First-principles data

When BaSe (Fm-3m) (on the lattice of BaS) is calculated with HSE06@PBE, the theoretical bandgap energy is 2.6 eV. As measured, unstrained BaSe (Fm-3m) has a band gap of 3.6 eV. When LuAgV4O12 (P-1, no. 2) (+0.5% biaxial strain in the (001) plane) is calculated with DFT (PBEsol), the theoretical bandgap energy is 1.5 eV. We ran HSE06@PBE on CaC2-type strontium acetylide and found that its theoretical bandgap energy is 2.9 eV. When Fe7Ru (Im-3m, no. 229) is calculated with LDA (VWN), the theoretical bandgap energy is 0.0 eV. We ran WC on K4PCl (P-6m2, no. 187) and found that its theoretical bandgap energy is 0.4 eV. We ran DFT (PBEsol) on MgAgAs-type ScAuSn and found that its theoretical bandgap energy is 0.2 eV. We ran HSE06@PBE on WMo3S4Se4 (Pm, no. 6) (-2% biaxial strain in the (001) plane) and found that its theoretical bandgap energy is 1.4 eV. When ZrCl4 (P2/c) (+1.2% uniaxial strain along [100]) is calculated with HSE06@PBE, the theoretical bandgap energy is 5.2 eV.